Within DFT-PBEsol, bcc molybdenum (uniaxial strain ∥ [001]: +3%) is found to have a volume of 15.6 Å³/atom. Experiment gives unstrained Mo (Im-3m) a volume of 15.58 Å³/atom (diffraction).